[HSE06] Ba₂CoMoO₆ (space group No. 225): maximum spin magnetic moment on a single atom = 2.717 μB [experimental value: ordered moment = 2 μB (for Co, 4 K, neutron diffraction)]
[r2SCAN] strontium manganese trioxide (SrMnO₃) (space group No. 194), on the lattice of BaMnO3: maximum spin magnetic moment on a single atom = 2.834 μB [experimental value: unstrained SrMnO3 (cubic perovskite, Pm-3m): ordered moment = 2.6 μB (for Mn)]
[LAK] Ni₃O₅Zn₂ (space group No. 166), spins ferromagnetic: maximum spin magnetic moment on a single atom = 1.715 μB
[WC] CoTe₂Zn (space group No. 115), on the lattice of MnZnTe2: maximum spin magnetic moment on a single atom = 2.026 μB
[r2SCAN] BiCr₂InO₆ (space group No. 146): maximum spin magnetic moment on a single atom = 2.890 μB
[r2SCAN] CoInMnO₄ (space group No. 15): maximum spin magnetic moment on a single atom = 3.810 μB
[PBE] Co₃IrSc₁₁ (space group No. 225): maximum spin magnetic moment on a single atom = 0.000 μB
[PBE+U] CoCrO₆Y₂ (space group No. 14): maximum spin magnetic moment on a single atom = 2.900 μB